When silver indium diselenide (AgInSe2) (P3m1, no. 156) is calculated with r2SCAN, the DOS within ~0.2 eV of EF is 0.163 states/eV per atom, the mean Fermi velocity ⟨vF⟩ is 2.671 10⁵ m/s and the energy difference ΔE with respect to the I-42d phase is 92.74 meV/atom.
We ran vdW-DF3-opt1 on Ta3Tl (P4/mmm, no. 123) (under 4.5 GPa) and found that its lowest q = 0 optical phonon frequency ν_opt (minus sign if imaginary) is 111.0 cm-1.
When magnesium silicon nitride (MgSiN2) (I-42d, no. 122) (at the lattice parameters of CdSiN2) is calculated with r2SCAN, the static dielectric constant is 10.5. As measured, unstrained MgSiN2 (Pna21) has a static permittivity of 10 (powder).
When Ge2NiF6 (P-3, no. 147) is calculated with HSEsol, the total magnetic moment per atom is 0.22 μ_B/atom.